compound  symmetry  measured  functional  volume [Å³ per atom]
MgNiPd<sub>2</sub>  P4/mmm, No. 123  -  DFT-HSE06  14.0
SnSiC  Imm2, No. 44  -  rMS-RPBEl  17.4
YAu<sub>5</sub>As  P4/mmm, No. 123  -  DFT-PBEsol  19.6
MgTe  F-43m, No. 216  MgTe (P63mc): volume 33.00 Å³/atom (diffraction)  vdW-DF3-opt2  33.8
SrInSnH  P3m1, No. 156  -  PET-OMat-S (machine-learned potential)  25.2
MgCd2ZnTe4  R3m  -  MACE-MPA-0 (machine-learned potential)  34.5
Ag<sub>2</sub>Al  P2<sub>1</sub>/m, No. 11  -  DFT-r2SCAN  16.6
Zr<sub>4</sub>Au  I4/mmm, No. 139  -  DFT-PBEsol  21.0